| compound | symmetry | case | functional | remark | result | measured |
|---|---|---|---|---|---|---|
| Dy2Fe3B6 | Cmmm | - | PBE | - | lattice constant a 7.550 Å; lattice constant b 8.861 Å; lattice constant c 3.504 Å | - |
| Rb<sub>2</sub>Pd<sub>3</sub>Se<sub>4</sub> | Fddd | (001) in-plane biaxial strain of -1.5% | MACE-MPA-0+D3(BJ) (machine-learned potential) | - | energy relative to the unstrained cell 2.049 meV/atom; mean in-plane stress, positive in tension -0.857 GPa | - |
| Sr<sub>2</sub>HfSnO<sub>6</sub> | P4/mmm | - | PBEsol | - | energy of formation -2.85 eV per atom | - |
| L12 Ni<sub>3</sub>Pt | Pm-3m | - | AM05 | - | volume 11.5 Å³ per atom | - |
| KLaHfTiO<sub>6</sub> | F-43m | - | HSE06 | - | calculated band gap 3.89 eV | - |
| Ge3Si3N8 | C2 | +3.6% uniaxial strain along [100], other dimensions held | PBE | - | uniaxial stress, positive in tension 14.16 GPa | - |
| PbTaCSn | P3m1 | - | PET-OMat-S (machine-learned potential) | without LO-TO splitting | top optical phonon 636 cm⁻¹ | - |
| EuAgO<sub>2</sub> | R-3m | - | LDA | - | density of states within about 0.2 eV of the Fermi level 1.233 states/eV per atom; mean Fermi velocity 0.853 10⁵ m/s; spin polarisation near the Fermi level 100 %; largest spin moment on one atom 6.078 μB | - |
| ordered In<sub>0.75</sub>Ga<sub>0.25</sub>Se | P3m1 | uniaxial [1-100] strain of +0.75% | PBE+D3(BJ) | - | energy relative to the unstrained cell 0.267 meV/atom; uniaxial stress, positive in tension 0.439 GPa | - |
| ordered Ca<sub>0.5</sub>Sr<sub>0.5</sub>SnSe<sub>3</sub> | Imm2 | - | PBEsol | - | volume 27.5 Å³ per atom | - |
| BeY<sub>2</sub>As<sub>2</sub>Te | P-6m2 | using the BeLa<sub>2</sub>As<sub>2</sub>Te cell parameters | PBEsol | - | hole mass (harmonic mean over directions) 0.324 m_e | - |
| LaRh<sub>3</sub>B | Pm-3m | under an applied pressure of 4 GPa | PBE | - | bulk modulus 182 GPa | - |
| FeCl<sub>2</sub> | P4<sub>2</sub>/mnm | - | PBE | not the ground state | lattice constant a 5.946 Å; lattice constant c 3.578 Å; density 3.328 g/cm³; mean distance to the nearest neighbour 2.443 Å; shortest distance from Cl to its first shell of neighbours 2.443 Å; longest distance from Cl to its first shell of neighbours 2.540 Å | FeCl2 (lawrencite, R-3m): density = 3.1 g/cm³ |
| TaTiMo<sub>2</sub> | Cmm2 | - | MACE-MPA-0 (machine-learned potential) | - | shear modulus (Hill average) 66.78 GPa; Young's modulus (Hill average) 180.4 GPa; Poisson's ratio (Hill average) 0.350; longitudinal speed of sound in a polycrystal 5.247 km/s; transverse speed of sound in a polycrystal 2.518 km/s; elastic Debye temperature 330.5 K | - |
| zinc-blende CoN | - | - | PBEsol | - | bulk modulus 279 GPa | - |
| 10H-ZnS | P63mc | - | PBEsol | - | lattice constant a 3.790 Å; lattice constant c 30.97 Å; density 4.201 g/cm³; mean distance to the nearest neighbour 2.321 Å; shortest distance from Zn to another atom 2.320 Å | a = 3.824, c = 31.2 Å (wurtzite 10H); ZnS (wurtzite, P63mc): density = 4.102 g/cm³ |
| PtNiSi<sub>2</sub> | Pmn2<sub>1</sub> | uniaxial [010] strain of +1% | AM05 | - | density of states within about 0.2 eV of the Fermi level 0.262 states/eV per atom | - |
| EuSnN<sub>2</sub> | P3m1 | (10-10) in-plane biaxial strain of -2% | MACE-MPA-0 (machine-learned potential) | - | volume 17.8 Å³ per atom | - |
| CaCo2O4 | Pnma | +1% uniaxial strain along [100] | PBEsol | - | mean electron mass 1.50 electron masses | - |
| SrTiO<sub>3</sub> | Amm2 | uniaxial [100] strain of -0.8% | LDA | doubtful: the cell may not be fully relaxed | mean electronic relative permittivity 6.162 | unstrained SrTiO3 (Pm-3m): electronic permittivity = 6.2 (square of refractive index) |
| Cs<sub>2</sub>LiBiBr<sub>6</sub> | Fm-3m | uniaxial [111] strain of -1% | GLLB-SC | doubtful | mean electron mass 0.56 electron masses | - |
| Zr<sub>2</sub>CS MAX phase | - | - | PBEsol | - | lattice constant a 3.388 Å; lattice constant c 12.11 Å; density 6.250 g/cm³; mean distance to the nearest neighbour 2.396 Å; shortest distance from C to its first shell of neighbours 2.308 Å; longest distance from C to its first shell of neighbours 2.308 Å | a = 3.396, c = 12.11 Å (diffraction), density = 6.2 g/cm³ (theoretical density from lattice parameters) |
| ordered Sc<sub>0.25</sub>Ga<sub>0.25</sub>Al<sub>0.5</sub>N | P4mm | - | PBEsol | doubtful | mean electron mass 0.23 electron masses | - |
| ordered W<sub>0.5</sub>Mo<sub>0.5</sub>SSe | P-6m2 | (0001) in-plane biaxial strain of -1% | PBE+D3(BJ) | doubtful | static permittivity 13.5 | - |
| Ag<sub>3</sub>Mn<sub>2</sub>FeO<sub>6</sub> | P-3m1 | - | PBE+U | - | largest spin moment on one atom 4.310 μB | - |
| PdAuAgPb | R-3m | under an applied pressure of 5 GPa | PBEsol | - | density of states within about 0.2 eV of the Fermi level 0.328 states/eV per atom | - |
| Au<sub>2</sub>Sn | P6<sub>3</sub>/mmc | - | PET-OMAD-S (machine-learned potential) | - | volume 19.6 Å³ per atom | - |
| Al<sub>4</sub>C<sub>2</sub>Si | R3m | - | PBE | - | volume 14.1 Å³ per atom | - |
| CSi<sub>3</sub> | R3m | - | LDA | - | volume 14.1 Å³ per atom | - |
| MgCoGeO<sub>4</sub> | Imma | (010) in-plane biaxial strain of +1% | rigid-ion Morse (force field) | - | volume 10.6 Å³ per atom | - |
| zinc-blende AlAs | - | +2% biaxial (111) strain at constant perpendicular cell length | PBE | - | calculated band gap 1.36 eV | unstrained AlAs (cubic, F-43m): band gap = 2.16 eV (indirect) |
| Ti<sub>6</sub>ZnSn | P-6m2 | +1% biaxial (11-20) strain at constant perpendicular cell length | PBE | - | energy relative to the unstrained cell 2.908 meV/atom; mean in-plane stress, positive in tension 2.650 GPa | - |